tetragonal Mg₂TiO₄ (space group #91) / DFT (r2SCAN) / bulk modulus: 160 GPa; vs experimental value: Mg2TiO4 (cubic inverse spinel, Fd-3m): bulk modulus = 152 GPa (ultrasonic measurements)
monoclinic C₂SO₄F₄ (space group #14) / r²SCAN+rVV10 / net magnetic moment: 0.00 μB/atom
monoclinic Bi₄V₂O₁₁ (space group #14) / DFT (r2SCAN) / density: 7.53 g/cm³ / cohesive energy: 4.81 eV/atom
monoclinic BaNi₂Sn₂ (space group #12) / r²SCAN+rVV10 / net magnetic moment: 0.00 μB/atom
(001)-oriented monoclinic BaTi₅O₁₁ surface (space group #14) / r²SCAN+rVV10 (remark: perhaps lowered by a distortion) / surface energy: 1.11 J/m2
rhombohedral ordered Hf₁.₅Zr₀.₅C (space group #166), dilute Sb impurity / DFT (r2SCAN) / heat of solution of Sb on C's site: 2.19 eV / heat of solution of Sb on C's site at saturation: 4.48 eV / change of volume by one atom of Sb on C's site: 20.9 Å³
KZr4Te8 (space group R-3m) / r²SCAN+rVV10 / shear modulus: 13 GPa / Young's modulus: 31 GPa
(0001)-oriented hexagonal TmZr₃ surface (space group #194), slab: large / DFT (r2SCAN) / adsorption energy of H by r2SCAN: -1.19 eV
trigonal SmCrTeO₆ (space group #163) / r²SCAN+U+rVV10 / shear modulus: 74 GPa / Young's modulus: 193 GPa
orthorhombic Sr₂ThO₄ (space group #55) / DFT (PBEsol) / density: 6.71 g/cm³ / energy above competing phases: 31 meV/atom
(221)-oriented cubic LiRh₂Sb surface (space group #225) / DFT (r2SCAN) / work function: 3.98 eV
tetragonal LaMg₄Sn₂ (space group #136) / DFT (r2SCAN) / volume: 25.4 Å³/atom
K3BaPt8 (space group R3m), neutral Ba vacancy, Ba-rich / DFT (r2SCAN) / formation energy: 4.30 eV
rhombohedral Lu₃Pt₄ (space group #148) / r²SCAN+rVV10 / formation energy: -1.31 eV/atom
cubic Mg₃InN (space group #221) / r²SCAN+rVV10 / net magnetic moment: 0.00 μB/atom
triclinic Zn₇Be₈NiS₁₆ (space group #1) / DFT (r2SCAN) (remark: the magnetic order is undecided) / net magnetic moment: 0.06 μB/atom